Calculated properties

DFT-PBEsol predicts that Ca2MgBeSb2H2 in #156 (2 + 2 superlattice) has a heat of formation of -0.54 eV/atom.
MACE-MPA-0 (machine-learned potential) predicts that BaSrSe4Te2 in #81 (1 + 1 superlattice) has a heat of formation of -1.00 eV/atom.
PET-OMat-S (machine-learned potential) predicts that Nb2PB in #194 has a heat of formation of -0.80 eV/atom.
rSCAN predicts that ordered Si0.5Ge0.5S2 in #82 (1 + 1 superlattice) has a heat of formation of -0.59 eV/atom.
DFT-HSE06 predicts that β-NiMn has a heat of formation of -0.43 eV/atom.
MS0 gives gallium vanadate in #82 (remark: doubtful: it includes the strain energy of another functional's geometry) a heat of formation of -2.25 eV/atom.
OFR2 predicts that ScTi3P2 in I4mm (remark: doubtful: it includes the strain energy of another functional's geometry) has a heat of formation of -1.11 eV/atom.
DFT-HSE06 gives intermetallic PtAlIn in #129 (1 + 1 superlattice) a heat of formation of -0.81 eV/atom.
r2SCAN+SOC gives Ba3PtPd4Au4 in P2 (2 + 2 superlattice) (remark: doubtful: it includes the strain energy of another functional's geometry) a heat of formation of -0.63 eV/atom.
PET-OMat-S (machine-learned potential) gives L12 TiPd3 a heat of formation of -0.65 eV/atom. Measurements on TiPd3 (P63/mmc) find a formation enthalpy of -260 kJ/mol, or -0.6737 eV/atom (powder, direct synthesis calorimetry).
rMS-RPBEl gives the tantalum vanadium silicide TaVSi4 in #129 (2 + 2 superlattice) a heat of formation of -0.37 eV/atom.
DFT-PBEsol gives Mn2Co2SiGe in P-3m1 (2 + 2 superlattice) a heat of formation of -0.35 eV/atom.